{"compound": "orthorhombic Pb3Si5", "space_group": "Pmm2", "method": "r2SCAN", "lattice constant a [Å]": 4.059, "lattice constant b [Å]": 4.241, "lattice constant c [Å]": 12.48, "density [g/cm³]": 5.890, "mean distance to the nearest neighbour [Å]": 2.503, "shortest distance from Si to its first shell of neighbours [Å]": 2.397}
{"compound": "Ba2TiTaO6", "space_group": "P4/mmm", "system": "-1% biaxial strain in the (110) plane", "method": "PBEsol", "lattice constant a [Å]": 5.704, "lattice constant c [Å]": 4.004, "density [g/cm³]": 7.643, "mean distance to the nearest neighbour [Å]": 2.169, "shortest distance from O to its first shell of neighbours [Å]": 1.996, "longest distance from O to its first shell of neighbours [Å]": 2.049}
{"compound": "orthorhombic NbTiO4", "space_group": "Cmmm", "system": "+1% axial strain in the [001] direction", "method": "PBE", "lattice constant a [Å]": 6.666, "lattice constant b [Å]": 6.794, "lattice constant c [Å]": 3.017, "density [g/cm³]": 4.977, "mean distance to the nearest neighbour [Å]": 2.008, "shortest distance from O to its first shell of neighbours [Å]": 1.996}
{"compound": "In8P3As5", "space_group": "Amm2", "system": "Amm2 order with 42% unlike pairs", "method": "r2SCAN", "lattice constant a [Å]": 4.265, "lattice constant b [Å]": 17.06, "lattice constant c [Å]": 12.06, "density [g/cm³]": 5.246, "mean distance to the nearest neighbour [Å]": 2.592}
{"compound": "rhombohedral MnS", "space_group": "R-3m", "method": "PBE", "lattice constant a [Å]": 3.639, "lattice constant c [Å]": 8.828, "density [g/cm³]": 4.280, "mean distance to the nearest neighbour [Å]": 2.565, "experimental value": "MnS (α, cubic, Fm-3m): density 4 g/cm³ (298 K)"}
{"compound": "hexagonal Sc2H3P3O9", "space_group": "P6_3/m", "system": "(0001) biaxial strain, ε = -0.75%", "method": "PBE", "lattice constant a [Å]": 8.480, "lattice constant c [Å]": 7.814, "density [g/cm³]": 2.251, "mean distance to the nearest neighbour [Å]": 1.551, "shortest distance from Sc to its first shell of neighbours [Å]": 2.026, "longest distance from Sc to its first shell of neighbours [Å]": 2.217, "experimental value": "unstrained Sc2H3P3O9 (P63/m): a = 8.306, c = 7.697 Å (293 K, diffraction)"}
{"compound": "orthorhombic B3Sb2As", "space_group": "Imm2", "system": "(001) biaxial strain, ε = +1.5%", "method": "PBEsol", "lattice constant a [Å]": 3.645, "lattice constant b [Å]": 10.94, "lattice constant c [Å]": 5.041, "density [g/cm³]": 5.795, "mean distance to the nearest neighbour [Å]": 2.151, "shortest distance from B to its first shell of neighbours [Å]": 2.081}
{"compound": "monoclinic Mo2W2SSe7", "space_group": "Pm", "system": "(001) biaxial strain, ε = +1.5%", "method": "r²SCAN+D3(BJ)", "lattice constant a [Å]": 5.771, "lattice constant b [Å]": 3.332, "lattice constant c [Å]": 12.90, "density [g/cm³]": 7.662, "mean distance to the nearest neighbour [Å]": 2.506, "shortest distance from S to its first shell of neighbours [Å]": 2.418}
{"compound": "orthorhombic Zn3SiTe", "space_group": "Pmmm", "method": "LDA", "lattice constant a [Å]": 3.761, "lattice constant b [Å]": 4.760, "density [g/cm³]": 5.703, "mean distance to the nearest neighbour [Å]": 2.467}
{"compound": "orthorhombic SnRb2O2", "space_group": "P2_12_12_1", "system": "(001) biaxial strain, ε = -1%", "method": "PBE", "lattice constant a [Å]": 5.837, "lattice constant b [Å]": 7.571, "lattice constant c [Å]": 11.51, "density [g/cm³]": 4.199, "mean distance to the nearest neighbour [Å]": 2.375, "shortest distance from Sn to its first shell of neighbours [Å]": 2.028, "experimental value": "SnRb2O2 (P212121): a = 5.761, b = 7.493, c = 11.167 Å (diffraction, on the paper's own axes)"}
{"compound": "hexagonal Hf3P2S3", "space_group": "P-62m", "method": "PBEsol", "lattice constant a [Å]": 7.023, "lattice constant c [Å]": 3.499, "density [g/cm³]": 7.707, "mean distance to the nearest neighbour [Å]": 2.537, "shortest distance from P to its first shell of neighbours [Å]": 2.767, "longest distance from P to its first shell of neighbours [Å]": 2.767}
{"compound": "hexagonal NbTaC2", "space_group": "P-6m2", "system": "P = 3 GPa", "method": "PBEsol", "lattice constant a [Å]": 3.079, "lattice constant c [Å]": 5.294, "density [g/cm³]": 11.38, "mean distance to the nearest neighbour [Å]": 2.216}
{"compound": "trigonal ZnBaSe2", "space_group": "P3m1", "system": "P = 0.5 GPa", "method": "PBE", "lattice constant a [Å]": 4.450, "lattice constant c [Å]": 7.930, "density [g/cm³]": 4.404, "mean distance to the nearest neighbour [Å]": 2.642, "shortest distance from Ba to its first shell of neighbours [Å]": 3.011, "longest distance from Ba to its first shell of neighbours [Å]": 3.216}
{"compound": "orthorhombic Al3GaAs4", "space_group": "Amm2", "system": "(100) biaxial strain, ε = -2.4%", "method": "PBEsol", "lattice constant a [Å]": 4.084, "lattice constant b [Å]": 7.838, "lattice constant c [Å]": 11.07, "density [g/cm³]": 4.221, "mean distance to the nearest neighbour [Å]": 2.421, "shortest distance from As to its first shell of neighbours [Å]": 2.419}
{"compound": "tetragonal Ga2AlP3", "space_group": "I-4m2", "method": "PBEsol", "lattice constant a [Å]": 3.854, "lattice constant c [Å]": 16.33, "density [g/cm³]": 3.550, "mean distance to the nearest neighbour [Å]": 2.358, "shortest distance from Al to its first shell of neighbours [Å]": 2.362, "longest distance from Al to its first shell of neighbours [Å]": 2.362}
{"compound": "monoclinic ZrHfO4", "space_group": "Pc", "system": "P = 3 GPa", "method": "PBE", "lattice constant a [Å]": 5.142, "lattice constant b [Å]": 5.218, "lattice constant c [Å]": 5.320, "density [g/cm³]": 7.872, "mean distance to the nearest neighbour [Å]": 2.085, "shortest distance from Hf to its first shell of neighbours [Å]": 2.053}